First-principles data

Crystal, Space group, System, observed, Functional, Result
BeCu2BrCl3, Cm, -0.8% biaxial strain in the (010) plane, -, PET-OMat-S (machine-learned potential), "energy relative to the unstrained cell 0.470 meV/atom; mean in-plane stress, positive in tension -0.412 GPa"
Cs2SiAs2, #72, -, -, r2SCAN, formation energy -0.62 eV per atom
MgCdPtO4, Imma, -, -, PBEsol, electron effective mass 0.46 electron masses
Pb2SeTe, #25, uniaxially strained by +2.4% along [010], "unstrained PbSe0.5Te0.5 (alloy, Fm-3m): band gap 0.3 eV (300 K, optical gap)", HSE06, "calculated smallest direct gap 0.826 eV; energy relative to the unstrained cell 5.728 meV/atom; uniaxial stress, positive in tension 2.240 GPa"
Na2PtP2, #63, -, -, r2SCAN, density 4.746 g/cm³; mean distance to the nearest neighbour 2.538 Å; lattice constant a 5.776 Å; lattice constant b 12.89 Å; lattice constant c 5.695 Å; mean distance from the Na site to its first shell of neighbours 3.253 Å
Al4P2AsSb, #25, at p = 1.5 GPa, -, mTASK, calculated smallest direct gap 1.717 eV
Ba3SrCa4Sn4, #6, -, -, PET-MAD-S 1.6 (machine-learned potential), transverse speed of sound in a polycrystal 2.045 km/s; elastic Debye temperature 202.5 K
vacancy-ordered double perovskite cesium hexachlorotellurate, -, -, volume 31.65 Å³/atom (diffraction), r2SCAN, volume 32.6 Å³ per atom
HfZrSi4C6, #8, -, -, r2SCAN, formation energy -0.19 eV per atom
rock-salt PbTe, Fm-3m, +0.75% uniaxial strain along [110], -, r2SCAN+SOC, "energy relative to the unstrained cell 0.285 meV/atom; uniaxial stress, positive in tension 0.341 GPa"
SrIrCuZn, #160, -, -, PET-MAD-S 1.6 (machine-learned potential), bulk modulus 72 GPa
Ga2AlN3, #119, "ε = +1.6% along [110], all other strain components zero", -, r2SCAN, "energy relative to the unstrained cell 2.416 meV/atom; uniaxial stress, positive in tension 4.633 GPa"